DFT results

At the optB86b-vdW level, TiCoNiAl (P4/nmm) shows a density of states within about 0.4 eV of the Fermi level of 0.809 states/eV per atom.
According to PBEsol, NiRuF6 (P312) has a density of states within about 0.2 eV of the Fermi level of 0.609 states/eV per atom, a spin polarisation near the Fermi level of -99.90 % and a largest spin moment on one atom of 1.688 μB.
According to HSE06, Cu8SnGe (P422) (+1% uniaxial strain along [110], other dimensions held) has a density of states within about 0.2 eV of the Fermi level of 0.174 states/eV per atom, an energy relative to the unstrained cell of 0.720 meV/atom and a uniaxial stress, positive in tension of 1.548 GPa.
At the r2SCAN level, FrCrS2 (R-3m) (spins tetrahedral) shows a largest spin moment on one atom of 2.826 μB and an energy relative to the parallel start of 55.41 meV per Cr atom.
At the PET-OMAD-S (machine-learned potential) level, Pt₅Si₃ (Pbam) shows a bulk modulus of 199 GPa.
At the PBEsol level, AlCo₂Cu₂Ni (Imm2) shows a formation energy of 0.01 eV per atom.
According to PBEsol, Ir4Zn5 (I4/mmm) has a density of states within about 0.2 eV of the Fermi level of 0.729 states/eV per atom.
According to vdW-DF-cx, Ag4Mg5Ga (P4/mmm) (remark: doubtful: it includes the strain energy of another functional's geometry) has a formation energy of -0.21 eV per atom.
According to optPBE-vdW, N (R-3c) (remark: doubtful: the pseudopotential, basis or grid may have caused an error) has a volume of 20.2 Å³ per atom.
According to PET-OMat-S (machine-learned potential), Cd4Se2STe (I-42m) has an elastic constant C44 of 21.73 GPa, a Poisson's ratio (Hill average) of 0.348, a longitudinal speed of sound in a polycrystal of 3.495 km/s, a transverse speed of sound in a polycrystal of 1.687 km/s and an elastic Debye temperature of 180.9 K.
According to BEEF-vdW, AlO₆RuSr₂ (Fm-3m) (+2% isotropic strain within the (001) plane) (remark: not the ground state) has a volume of 12.2 Å³ per atom.
At the PBEsol level, Mg₂O₃V (Immm) (ε_[010] = +2%, uniaxial) shows a volume of 9.5 Å³ per atom.
At the rev-vdW-DF2 level, As₂CrSe₆ (R3) shows a formation energy of -0.04 eV per atom.
According to r2SCAN, La2Hf2O5Se2 (I4/mmm) (-0.75% biaxial strain in the (001) plane) has a calculated smallest direct gap of 2.221 eV.
At the r2SCAN+D3(BJ) level, C₁₀H₁₈Br₂N₄S₂Sn (P-1) shows a volume of 11.1 Å³ per atom. In the lab, it shows a volume of 11.75 Å³/atom (293 K, diffraction).
At the MACE-MPA-0 (machine-learned potential) level, Bi₂S₂Sb (C2/m) shows a volume of 29.2 Å³ per atom.
At the CAM-B3LYP level, Te2O2SeS (Pm) (+1% biaxial strain in the (001) plane) shows a calculated band gap of 4.84 eV.
At the HSE06 level, monoclinic Ba₂BiO₆Ta (ε_[001] = -0.75%, uniaxial) shows a calculated band gap of 3.56 eV. When Ba2BiO6Ta (R-3) is measured, the band gap is 3.2 eV (film, 40 nm, optical absorption).
According to TM, Mo3NbCN3 (Amm2) has a formation energy of -0.43 eV per atom.
According to OFR2, C₅Si₂Ta₂Ti (P3m1) (P3m1 site ordering, fraction of unlike pairs = 40%) has a density of states within about 0.4 eV of the Fermi level of 0.249 states/eV per atom.
At the r2SCAN level, AlBa₄Zn₂ (R-3m) shows a density of 4.256 g/cm³, a mean distance to the nearest neighbour of 3.475 Å, a lattice constant a of 5.804 Å, a lattice constant c of 28.37 Å and a mean distance from the Ba site to its first shell of neighbours of 3.737 Å.
At the PBEsol+DMFT level, CrMo₂N₄Ru (P3m1) (P3m1 site ordering, fraction of unlike pairs = 9%) shows a calculated band gap of 0.00 eV.
At the r2SCAN-L level, SbSc₂Sn (Cmcm) shows a volume of 24.6 Å³ per atom.
According to LDA, ST12 Si has a volume of 17.6 Å³ per atom. In experiments on Si (Fd-3m), the volume is 20.02 Å³/atom (298 K, diffraction).
At the mBJ level, Al₄AsPSb₂ (Cm) (ε_[001] = -3%, uniaxial) shows an electron effective mass of 0.41 electron masses.
At the PET-OMat-S (machine-learned potential) level, Rh3Cu7 (Cm) shows a formation energy of 0.05 eV per atom.
At the PBEsol level, NbO₆Rb₂Ta (Imm2) (using the K₂TaNbO₆ cell parameters) (remark: doubtful) shows a hole mass (harmonic mean over directions) of 1.393 m_e.
According to PBEsol, CoGa₄RuSc₃ (P-6) (-2.4% isotropic strain within the (0001) plane) has a volume of 15.7 Å³ per atom.
At the rVV10 level, Cd₂FeRh₄Zn (P4/mmm) (using the FeRh₄ZnIn₂ cell parameters) shows a magnetic moment of 0.56 μB per atom.
At the PET-OMAD-S (machine-learned potential) level, Nb5Ir (Cmmm) (at 4 GPa) shows a volume of 16.5 Å³ per atom.
According to HSE06, Bi₃InS₆ (Cmc2₁) has a calculated smallest direct gap of 2.299 eV.
At the MACE-MPA-0 (machine-learned potential) level, Ge₂Ni₇Si₂ (P3m1) (remark: without LO-TO splitting) shows a highest zone-center phonon of 359 cm⁻¹.